Calculated properties

L12 Ni₃Mn (space group Pm3̄m, no. 221), uniaxially strained by +2% along [110]; MEAM (force field); average volume per atom 11 Å³ per atom [measured: unstrained Ni3Mn (Pm-3m): volume = 11.60 Å³/atom (diffraction)]
Ta₃MgC (space group Pm3̄m, no. 221); TM; average volume per atom 16 Å³ per atom